DFT results

BEEF-vdW predicts that PdCuZn4 [No. 12] has a volume of 14.5 Å³ per atom.
r²SCAN gives vanadium-gallium [No. 223] (fixed Mo3Ga cell) a mean distance to the nearest neighbour of 2.546 Å and a mean distance from the V site to its 14 nearest neighbours of 2.874 Å.
AM05 gives Mn4PdPtNi4 [No. 83] a net moment of 1.67 μB per atom.
evGW0@r2SCAN predicts that As2SnTeSe4 [No. 1] has a calculated smallest direct gap of 1.922 eV.
OFR2 gives AlB2N2Sb [No. 156] a reflectance at 589 nm of 13.94 %, a refractive index at 589 nm of 1.808, an extinction coefficient at 589 nm of 0.720, a refractive index at 193 nm of 3.171 and an extinction coefficient at 193 nm of 2.159.
HSE06 predicts that ilmenite-type calcium stannate (-4.5% (0001) biaxial strain) has a volume of 12.7 Å³ per atom. Experimentally, unstrained CaSnO3 (R-3) has a volume of 13.29 Å³/atom (diffraction).
LMBJ gives CSe [No. 62] a calculated band gap of 3.96 eV.
SevenNet-0 (machine-learned potential) predicts that Ce2IrGe [No. 11] has a lowest optical phonon at the zone centre (negative if imaginary) of 51.19 cm⁻¹.
HSE06 gives Rh7Al [No. 225] (remark: doubtful: it includes the strain energy of another functional's geometry) an energy of formation of -0.37 eV per atom.
r²SCAN gives Ta2Mo3 [No. 139] a density of states within about 0.2 eV of the Fermi level of 0.508 states/eV per atom, a shear modulus (Hill average) of 98.68 GPa, a Young's modulus (Hill average) of 261.3 GPa, an elastic constant C11 of 439.3 GPa, an elastic constant C12 of 146.9 GPa and an elastic constant C13 of 156.9 GPa.
HSE06+D3 gives N [Cmcm] (at 4.5 GPa) a mean electron mass of 1.43 electron masses.
r²SCAN predicts that ordered Ti2Ga0.5Al0.5N [No. 187] has a volume of 13.0 Å³ per atom.